Calculated properties

According to r²SCAN, tetragonal barium titanium oxide has a cell volume per atom of 13 A^3/atom. Experiment gives BaTiO3 (P4mm) a volume of 12.81 Å³/atom (298 K, diffraction).

At the PBE+U level, Mn2CoNb2O8 (space group C2/c) shows a cell parameter a of 19.29 Å, a length of lattice vector b of 6.133 Å, a unit-cell edge length c of 5.282 Å and an angle β between the conventional lattice vectors a and c of 90.60 °.